Simulation summary

HgBa2Ca2Zn3O8 (space group P4/mmm), +1.6% uniaxial strain along [100]
functional: PET-OMAD-S (machine-learned potential)
mean atomic volume: 15.1 Å³/atom

V₂O₃ (space group Pnma)
functional: GGA-PBE
mean atomic volume: 9.4 Å³/atom
experiment: V2O3 (R-3c): volume 9.88 Å³/atom (diffraction)